Formula, Symmetry, observed, Functional, E_f [eV per atom]
CdCl2, R-3m, "formation enthalpy -93.6 kcal/mol (CdCl2 type, 298 K)", r2SCAN+D4, -1.42
Pb2VO2(SeO3)2Cl, P21, -, BLYP, -1.37
Bi12TiO20, I23, -, DFT (r2SCAN), -1.48
Tl2Te, C2/c, "formation enthalpy -19.2 kcal/mol, or -0.278 eV/atom (298 K)", "BEEF-vdW, with its ensemble's spread", -0.33
PtHg2, P4/mmm, formation enthalpy -5.5 kcal/mol, optB88-vdW, -0.01
A15 Ti3Ir, Pm-3n, -, PBE+D3, -0.59
CTGS (Ca3Ga3TaSi2O14), -, -, optB88-vdW, -2.88
ZnTa2O6, P42/mnm, -, HSEsol, -2.71
Cs3Sb2Br9, P-3m1, -, HSEsol, -1.28
AgAuTe4, P2/c, -, r2SCANh, -0.10
MnSiO3 clinopyroxene, -, "MnSiO3 (rhodonite, P-1): formation enthalpy -1319 kJ/mol, or -2.734 eV/atom (298.15 K)", DFT (PBEsol), -2.21
CaV2O6, C2/m, formation enthalpy -2330 kJ/mol (298 K), HSEsol, -2.74
cubic Cu3N, -, "formation enthalpy 0.193 eV/atom (D0_9, 298.15 K)", AM05, 0.32
Pt5Se4, P21/c, "formation enthalpy -241.67 kJ/mol, or -0.27831 eV/atom", "PET-MAD (a learned potential that was trained on r2SCAN), at its own relaxed structure and not DFT's", -0.37
Cs3Bi2I6Cl3, P-3m1, -, HSEsol, -1.22
Ti2Ga, P63/mmc, "formation enthalpy -0.404 eV per atom (give or take 0.015, by high-temperature direct synthesis calorimetry)", "PET-OMATPES (a learned potential that was trained on r2SCAN), at its own relaxed structure and not DFT's", -0.47
Bi2Hg3S2Cl8, C2/m, -, vdW-DF2, -0.83
CdSb-type ZnSb, -, "formation enthalpy -4.552 kcal/mol, or -0.0987 eV/atom (298 K)", DFT-LDA, 0.01
NiCO3, R-3c, formation enthalpy -694.5 kJ/mol (298.15 K), "PET-OMATPES (a learned potential that was trained on r2SCAN), at its own relaxed structure and not DFT's", -1.36
skutterudite IrAs3, -, -, "r2SCAN, corrected for spin-orbit coupling", -0.49
LiYF4, I41/a, -, vdW-DF-cx, -3.84
FeB-type MnB, Pnma, formation enthalpy -75.31 kJ/mol (298 K), optB88-vdW, -0.46
Li2In2SiSe6, Cc, -, hybrid DFT (HSE06), -0.88
Ba2TbNbO6, I4/m, -, RPBE, -2.90
U3Si, I4/mcm, "formation enthalpy -100 kJ/mol, or -0.27 eV/atom (fluorine bomb calorimetry)", DFT (r2SCAN), -0.27
HoRh2, Fd-3m, -, vdW-DF3-opt2, -0.77
BaSO4, Pnma, formation enthalpy -1473.2 kJ/mol (298 K), "BEEF-vdW, with its ensemble's spread", -2.27
Li3NiCoMnO6, C2, -, BEEF-vdW, -1.62
chalcopyrite ZnSnSb2, -, -, hybrid DFT (HSE06), -0.12
BiTeI, P3m1, "formation enthalpy -82.58 kJ/mol (298 K, EMF data of Aliev and Babanly 2008)", optB86b-vdW, -0.35
LaTe3, Cmcm, -, vdW-DF3-opt2, -1.10
PrPt, Pnma, "PrPt (Cmcm): formation enthalpy -206.9 kJ/mol (298 K, high temperature calorimetry)", RPBE, -1.10